Simulation summary

crystal & space group & case & method & remark & result & experiment \\
\hline
Pb$_2$GeSiO$_8$ & C2/m, monoclinic & at the lattice parameters of Sn$_2$GeSiO$_8$ & LDA & - & hole mass (harmonic mean over directions) 0.788 m_e & - \\
LiLaVAs$_2$ & Pmmm, orthorhombic & +1.2% biaxial strain parallel to (100) & PET-OMat-S (machine-learned potential) & - & energy relative to the unstrained cell 2.001 meV/atom; mean in-plane stress, positive in tension 1.325 GPa & - \\
CoAl$_7$ & Pmmm, orthorhombic & (001) biaxial strain, ε$_∥$ = +1.5%, ε$_⊥$ = 0 & r²SCAN & - & density of states within about 0.2 eV of the Fermi level 0.338 states/eV per atom & - \\
Al$_3$PAs$_2$ & Imm2, orthorhombic & +2% [010] uniaxial strain & GW (G0W0@PBE) & - & theoretical smallest direct gap 2.196 eV & - \\
Fe$_2$Co$_3$Pt & Cmmm, orthorhombic & -3% [001] uniaxial strain & MACE-MPA-0 (machine-learned potential) & - & volume 12.3 Å³ per atom & - \\
WSnSe$_4$ & P-6m2, hexagonal & - & LDA & - & volume 21.7 Å³ per atom & - \\
GaBP$_2$ & R3m, rhombohedral & - & PET-MAD-S 1.6 (machine-learned potential) & - & elastic constant C44 73.58 GPa; Poisson's ratio (Hill average) 0.213; Vickers hardness (empirical estimate) 12.24 GPa; longitudinal speed of sound in a polycrystal 7.688 km/s; transverse speed of sound in a polycrystal 4.642 km/s; elastic Debye temperature 609.9 K & - \\
TaWS$_4$ & - & ultrathin sheet, strained +1.5% along both in-plane axes & GGA-PBEsol & - & lowest optical phonon at the zone centre (negative if imaginary) 112.2 cm⁻¹ & - \\
Au$_5$Al & R32, rhombohedral & - & LDA & - & density of states within about 0.2 eV of the Fermi level 0.330 states/eV per atom & - \\
PbZnTe$_2$ & R3m, rhombohedral & - & r²SCAN & - & mean electron effective mass 0.41 electron masses & - \\
YScAlN$_3$ & Imm2, orthorhombic & external pressure of 12 GPa & GGA-PBEsol & doubtful & mean electron effective mass 0.26 electron masses & - \\
SnSi5C6 & P3m1 & -2.4% biaxial strain in the (0001) plane, other dimensions held & PBE+D3 & - & mean electron effective mass 0.50 electron masses & - \\
AlN (aluminum nitride) & F-43m, cubic & external pressure of 3 GPa & optB88-vdW & - & volume 10.6 Å³ per atom & AlN (P63mc) at ambient pressure: volume = 10.43 Å³/atom (diffraction) \\
theta-tantalum nitride & - & - & LDA (VWN)+SOC & - & theoretical band gap 0.00 eV & TaN (ε, hexagonal B35): band gap = 0 eV (a metal, no gap) \\
MoIn$_2$B$_2$ & Imm2, orthorhombic & - & PET-MAD-S 1.6 (machine-learned potential) & - & formation energy 0.39 eV per atom & - \\
LaAlS3 & I-4m2 & - & r²SCAN & - & mean electron effective mass 0.46 electron masses & - \\
Ge$_2$SiN$_4$ & P2$_1$/m, monoclinic & -0.8% biaxial strain parallel to (010) & GGA-PBE & - & longest distance from Ge to its first shell of neighbours 1.868 Å; strain normal to the (010) plane 0.378 % & - \\
PdSe & F-43m & - & optB86b-vdW & doubtful: it includes the strain energy of another functional's geometry & formation energy -0.02 eV per atom & - \\
Pr$_2$CoZrO$_6$ & Fm-3m, cubic & - & MACE-MPA-0 (machine-learned potential) & without LO-TO splitting & highest zone-center phonon frequency 661 cm⁻¹ & - \\
ZnHg$_5$Te$_6$ & P31m, trigonal & - & PET-OMAD-S (machine-learned potential) & - & formation energy -0.18 eV per atom & - \\
CoPt$_2$NiAl$_4$ & I4mm, tetragonal & +1% biaxial strain parallel to (001) & GGA-PBEsol & - & lattice constant a 4.072 Å; lattice constant c 12.65 Å; density 9.746 g/cm³; mean distance to the nearest neighbour 2.514 Å; shortest distance from Al to its first shell of neighbours 2.486 Å; longest distance from Al to its first shell of neighbours 3.191 Å & - \\
InGa$_3$Al$_2$As$_6$ & P3m1, trigonal & - & GGA-PBEsol & - & formation energy -0.32 eV per atom & - \\
Mg$_2$C$_2$O$_3$Te$_3$ & C2, monoclinic & - & PBE0@PBE & - & theoretical smallest direct gap 2.644 eV & - \\
quartz (silica) & P3$_1$21, trigonal & -2% biaxial strain parallel to (0001) & PET-OMat-S (machine-learned potential) & - & energy relative to the unstrained cell 3.226 meV/atom; mean in-plane stress, positive in tension -1.985 GPa & - \\